Calculated properties

crystal	space group	experiment	theory	remark	result
Bi₂WO₆	#41	-	HSE	-	calculated least direct gap 3.26 eV; calculated band gap with spin-orbit coupling 3.26 eV
LaAgOSe	#129	-	HSE	-	calculated least direct gap 2.18 eV; calculated band gap with spin-orbit coupling 2.06 eV
Mg2HgCdS4	I-42m	-	HSE	-	calculated least direct gap 2.59 eV
K₂Mo₂O₇	#2	-	HSE	-	calculated least direct gap 4.87 eV
cinnabar-type HgSe	P3221	HgSe (F-43m): band gap 0.0 eV (zero-gap material)	HSE	-	calculated least direct gap 1.49 eV; calculated band gap with spin-orbit coupling 1.40 eV
MgNi₂F₆	#136	-	HSE	-	calculated least direct gap 6.53 eV
Na₂ZnAlF₇	#74	-	HSE	-	calculated least direct gap 7.38 eV
Ra₃Sb₄	#43	-	HSE	-	calculated least direct gap 0.98 eV; calculated band gap with spin-orbit coupling 0.89 eV
Cu4TiTe4	I-42m	-	HSE	-	calculated least direct gap 1.84 eV
As₄Se₄	#14	As4Se4 (amorphous): optical gap 1.55 eV (298 K, glass; edge at 15% transmission, 0.178 cm thick (absorption about 8 cm-1), optical transmission)	HSE	-	calculated least direct gap 2.15 eV; calculated band gap with spin-orbit coupling 1.78 eV
CaLaMgTaO₆	#7	-	HSE	-	calculated least direct gap 5.97 eV; calculated band gap with spin-orbit coupling 5.90 eV; density 6.47 g/cm³; energy above competing phases -16 meV/atom
CaAl2Si2-type BaMg₂As₂	-	-	HSE	-	calculated least direct gap 2.16 eV
ScGaO3	R3c	-	HSE	-	calculated least direct gap 5.75 eV; calculated band gap with spin-orbit coupling 5.72 eV
Lu2NiMnO6	P21/c	band gap 1.56 eV (UV-visible absorption)	r2SCAN+U	-	calculated least direct gap 2.34 eV
Sr₂(CN₂)F₂	#164	-	HSE	-	calculated least direct gap 5.05 eV; calculated band gap with spin-orbit coupling 5.04 eV
HgCd2S3	Cc	-	HSE	-	calculated least direct gap 1.52 eV
TbCu₃Te₃	#148	-	HSE	4f levels left out	calculated least direct gap 1.75 eV; calculated band gap with spin-orbit coupling 0.97 eV
pyrochlore Mn₂Sc₂O₇	-	-	HSE	-	calculated least direct gap 3.03 eV; density 4.75 g/cm³; energy above competing phases -28 meV/atom
CaZn4Te5	P3m1	-	r2SCAN+rVV10	-	calculated least direct gap 1.51 eV
Gd2ZrO5	C2/c	-	HSE	-	calculated least direct gap 4.77 eV; density 7.20 g/cm³; energy above competing phases 65 meV/atom
IrAsTe	P213	-	HSE	-	calculated least direct gap 2.01 eV
GaAl₂As₃	#9	-	HSE	-	calculated least direct gap 2.42 eV; calculated band gap with spin-orbit coupling 1.95 eV
SrZn₂As₂	#164	-	HSE	-	calculated least direct gap 1.15 eV
half-Heusler TiPdSn	-	-	HSE	-	calculated least direct gap 1.64 eV; calculated band gap with spin-orbit coupling 0.71 eV
parakeldyshite (Na₂ZrSi₂O₇)	#2	-	HSE	-	calculated least direct gap 6.51 eV
CaGa₄O₇	#15	-	HSE	-	calculated least direct gap 4.45 eV; density 4.38 g/cm³; energy above competing phases -21 meV/atom
Cu₂MgSiTeSe₃	#8	-	HSE	-	calculated least direct gap 1.82 eV; calculated band gap with spin-orbit coupling 1.73 eV
PuNbO₄	#15	density 8.29 g/cm³ (monoclinic)	HSE	-	calculated least direct gap 2.91 eV; density 8.42 g/cm³; energy above competing phases -145 meV/atom
MgHgTe₂	#115	-	HSE	-	calculated least direct gap 1.41 eV
LiReO₂F₄	#113	-	r2SCAN+rVV10	-	calculated least direct gap 3.77 eV
K₂CuCl₃	#62	-	HSE	-	calculated least direct gap 3.96 eV
Cs4SrSn3Se9	R3	-	HSE	-	calculated least direct gap 2.62 eV; calculated band gap with spin-orbit coupling 2.57 eV